Task: estimate the DFT-r2SCAN result for a (10-10)-oriented surface of Ti2TaN3 (P6_3/mmc, no. 194).
Answer: surface formation energy 2.13 J/m²

Task: estimate the r2SCAN+rVV10 result for Zr2SiAs3 (P-4m2).
Answer: heat of formation -0.93 eV/atom

Task: estimate the DFT-r2SCAN result for La3ScNi3Pt (Pmm2, no. 25).
Answer: magnetic moment 0.00 μB/atom

Task: estimate the DFT-r2SCAN result for HfTa2C3 (Pmmn).
Answer: cell volume per atom 11.5 Å3/atom

Q: What does DFT-r2SCAN give for KNaGa2O(BO3)2 (P-31c, no. 163)?
A: The bulk modulus is 70 GPa.

Task: estimate the DFT-r2SCAN result for Hf2S (P63/mmc) (face: (0 0 1)).
Answer: weighted surface energy of the Wulff shape 1.77 J/m², area fraction of the dominant facet family in the Wulff shape 35 %, particle flatness (Wulff model) 1.17, Wulff shape elongation 1, sphericity Ψ of the equilibrium particle shape 0.93 and 5 nm particle formation energy -0.895 eV/atom

Q: What does DFT-r2SCAN give for GdCo3B2 (P6/mmm)?
A: The shear modulus is 135 GPa and the tensile modulus is 332 GPa.

Task: estimate the r2SCAN+rVV10 result for MnIn16Ga18SiAs36 (Pm, no. 6).
Answer: magnetic moment 0.00 μB/atom

Q: What does DFT-r2SCAN give for Ba4Ti2Nb4O13 (I4/mmm, no. 139) (ISPIN = 1)?
A: The heat of formation is -3.00 eV/atom.

Q: What does DFT-r2SCAN give for vanadium dioxide (C2/m, no. 12)?
A: The weighted surface energy of the Wulff shape is 0.59 J/m², the area fraction of the dominant facet family in the Wulff shape is 32 %, the particle flatness (Wulff model) is 2.03, the Wulff shape elongation is 1.09, the sphericity Ψ of the equilibrium particle shape is 0.81 and the 5 nm particle formation energy is -2.532 eV/atom.

Task: estimate the r2SCAN+rVV10 result for CsCuHfSe3 (Pnma, no. 62).
Answer: computed E_gap 0.58 eV
When CsCuHfSe3 (Cmcm) is measured, the band gap is 1.2 eV (powder, diffuse reflectance).

Task: estimate the r2SCAN+rVV10 result for Ra6AgS5 (P-3m1, no. 164).
Answer: bulk modulus 37 GPa